Computed values

Ag4Pt4CoFe3 (space group Pmm2), keeping the Fe3CoPt4Ni4 lattice
functional: DFT-PBEsol
magnetic moment per atom: 1.0 μB per atom

SiO2 (silica) (space group Ima2), under biaxial strain of +0.5% in the (001) plane
functional: DFT-PBEsol
remark: doubtful
lattice parameter along the a axis: 10.04 Å
unit cell dimension b: 8.560 Å
c: 5.107 Å

Re2VS4Se2, sheet, +2% biaxial strain in its plane
functional: DFT-PBEsol
average distance from each atom to its closest neighbor: 2.382 Å
thickness t measured between outermost atomic centres: 3.166 Å
minimum first-shell coordination distance d_min of S: 2.329 Å
maximum first-shell bond length around sulfur: 2.429 Å

BaZnOS (space group Cmcm)
functional: DFT-PBEsol
lowest q = 0 optical phonon frequency ν_opt (minus sign if imaginary): 70.07 cm-1
average electronic part of the relative permittivity: 5.373
directionally averaged long-wavelength refractive index: 2.318

HfZr3O8 (space group P-4m2), +1.2% uniaxial strain along [001]
functional: PET-OMat-S (machine-learned potential)
total energy per atom referenced to zero strain: 1.221 meV atom⁻¹
uniaxial stress (tension positive): 2.798 GPa

In2Ba (space group P4/nmm), uniaxial strain ∥ [110]: -4.5%, transverse dimensions constant
functional: DFT-PBEsol
lowest q = 0 optical phonon frequency ν_opt (minus sign if imaginary): 51.93 cm-1

CrNbO4 (chromium niobate) (space group I-4m2), under biaxial strain of +0.5% in the (110) plane
functional: DFT-PBEsol
V/N: 12 Å³ per atom

Fe2MoB4 (space group Immm), under biaxial strain of +2.25% in the (100) plane
functional: DFT-PBE
lattice parameter along the a axis: 2.938 Å
unit cell dimension b: 3.162 Å
c: 12.88 Å
D_calc: 6.965 g/cm3
average distance from each atom to its closest neighbor: 1.960 Å
minimum first-shell coordination distance d_min of Fe: 2.113 Å
expt.: Fe2MoB4 (Immm): a = 2.984, b = 3.128, c = 12.7 Å (diffraction, on the paper's own axes)

Zn5Pt5CdCa (space group P3m1)
functional: DFT-PBEsol
near-Fermi-level density of states (DOS, window half-width ≈ 0.4 eV): 0.418 states/eV per atom

Pb2ZrTiO6 (PZT 50/50) (space group Pmm2)
functional: DFT-PBE
remark: doubtful
direction-averaged hole mass mh (harmonic mean): 0.525 m0

TaSn2ScO6 (space group Pmm2)
functional: DFT (LDA)
electron effective mass m*: 0.34 m0

NbLi7O6 (space group R3), under biaxial strain of +1% in the (0001) plane
functional: HSE06@PBE
calculated Eg^dir: 6.074 eV